First-principles data

Compound, Symmetry, Method, Volume per atom [Å³ per atom], observed
rhombohedral TlErTe₂, R3̄m, r²SCAN+rVV10, 33.4, -
Ba3Sr3Bi2N2, P63/mmc, r²SCAN+rVV10, 30.7, -
TlBi4S7, P-3m1, r²SCAN+rVV10, 25.8, -
orthorhombic K₆Pd₃Br₄Cl₈, Amm2, r²SCAN+rVV10, 29.3, -
monoclinic La₂AlRuO₆, P2₁/c, DFT (r2SCAN), 11.8, -
Lu3GeV7WO24, P1, hybrid DFT (HSE06), 11.6, -
orthorhombic CsTa₂Se₄, Pmm2, DFT (r2SCAN), 27.8, -
monoclinic Ba₅Ag₆C₃₂, P2/m, DFT (r2SCAN), 15.6, -
trigonal MgGaGeN₃, P3m1, DFT (r2SCAN), 11.7, -
triclinic Li₁₁RhMo₆O₂₄, P1, hybrid DFT (HSE06), 13.8, -
tetragonal Cs₂CuSbSe₄, I4̄, hybrid DFT (HSE06), 34.5, -
monoclinic Co₅Pt₄, C2/m, DFT (r2SCAN), 13.1, -
In2GaAlP4, P2221, r²SCAN+rVV10, 22.7, -
zinc-blende BeS, F4̄3m, r²SCAN+rVV10, 14.3, -
orthorhombic Mg₇Zn₃O₁₀, Pmmn, hybrid DFT (HSE06), 9.4, -
orthorhombic CsPd₂As₂, Pnma, DFT (r2SCAN), 28.9, -
orthorhombic CsSrRu₃IrAs₄, Pmm2, DFT (r2SCAN), 22.3, -
marcasite NaO₂, -, DFT (r2SCAN), 13.2, volume 13.53 Å³/atom (diffraction)
orthorhombic KLaCu₂Sb₂S₆, Pmn2₁, r²SCAN+rVV10, 23.2, -
tetragonal CdAl₂GeAs₄, I4̄2m, r²SCAN+rVV10, 23.7, -
monoclinic Zr₂N₂Po, C2/c, DFT (r2SCAN), 19.4, -
wurtzite-derived Zn₃MoN₄, -, r²SCAN+rVV10, 12.0, "volume 12.33 Å³/atom (295 K, diffraction)"
trigonal LiV₂CS₂, P3̄m1, DFT (r2SCAN), 12.6, -
monoclinic BeCrV₂B₂O₁₂, C2, r²SCAN+rVV10, 13.4, -